r2SCAN meta-GGA gives Li₄As₂Se₃ in P2/c a total magnetic moment per atom of 0.00 μB per atom.
r2SCAN meta-GGA gives BiPdBa in Pnma a total magnetic moment per atom of 0.00 μB per atom.
r2SCAN meta-GGA gives Na2Ca2Cu5O10 in C2/m a total magnetic moment per atom of 0.05 μB per atom.
PBEsol+DMFT at 600 K, paramagnetic predicts that Mn₆La₂O₉ in R-3 (double counting: following, kelvin: 600) has an Eg (DMFT, paramagnetic) of 3.1 eV, a largest long-lived local moment along one axis in paramagnetic DMFT of 4.8 Bohr magnetons and a largest single-axis instantaneous local moment from dynamical mean-field theory of 4.86 Bohr magnetons.
r²SCAN+rVV10 predicts that Li₂SnF₆ (lithium hexafluorostannate) in P-31m has a calculated density of 4.36 g/cc, a signed distance to the hull of all other phases (positive above) of -82 meV atom⁻¹ and an E_coh per atom of 4.37 eV/atom.
DFT (PBE) predicts that ZrPH in P63/mmc has an enthalpy of formation of -0.94 eV/atom.
r²SCAN+U gives FeNbO₄ (ferric niobate) in C2/m a calculated density of 5.28 g/cc.
r2SCAN meta-GGA gives Fe₃NaCs₂O₆ in C2 an enthalpy of formation of -1.75 eV/atom.
HSE06 hybrid DFT predicts that Ga₅CuS₄ in I-4 has a calculated band gap of 1.99 eV.
r2SCAN meta-GGA predicts that NiHfP in P-6m2 has an enthalpy of formation of -1.16 eV/atom.
r2SCAN meta-GGA predicts that Ti2ZnN in Cmcm has an enthalpy of formation of -1.18 eV/atom.
DFT (PBE) gives Fe₂ScGe₂ in I4/mmm a total magnetic moment per atom of 0.00 μB per atom.
As measured, CuNaTe (P4/nmm) has a volume of 22.73 Å³/atom (diffraction). r²SCAN+rVV10 predicts that CuNaTe in Pnma has an atomic volume of 21.4 A^3/atom.
In the lab, VO2 (P21/c) shows a Curie-Weiss temperature of -720 K. r²SCAN+U+rVV10 fit to orders predicts that VO2(M1) in P21/c has a magnon bandwidth W from a fit to the energies of magnetic configurations of 103 meV, a θCW (fit to energies of magnetic configurations) of 107 K and a spin stiffness D (fit to magnetic orderings) of 100 meV Å².
HSE06 hybrid DFT gives YLi₂NaSb₂ in P-3m1 a calculated smallest direct band-gap energy Eg,dir of 1.30 eV, a bandgap calculated with spin–orbit coupling (SOC) of 0.20 eV, a calculated density of 4.51 g/cc and a signed distance to the hull of all other phases (positive above) of 2 meV atom⁻¹.
As measured, NiS2 (Pa-3) has a formation enthalpy of -140 kJ/mol, or -0.49 eV/atom (298 K). r²SCAN+rVV10 predicts that pyrite-type nickel disulphide has an enthalpy of formation of -0.46 eV/atom.